r2SCAN predicts that La2Si3 (Imm2) (remark: doubtful) has a direction-averaged ρλ of 53.85 10⁻¹⁶ Ω m².

PBEsol gives paramontroseite VO2 ((001)-plane biaxial strain: -2%) an atomic volume of 10 Å^3/atom. In the lab, unstrained VO2 (Pnma) shows a volume of 11.21 Å³/atom (diffraction).

HSE06 gives VPd2Pt (P4/mmm) a net magnetization of 0.4 μB/atom.

BEEF-vdW gives VCu (Cmmm) (fixed VIr cell) a near-Fermi-level density of states (DOS, window half-width ≈ 0.2 eV) of 1.355 states/eV per atom and an average v_F of 1.829 10⁵ m/s.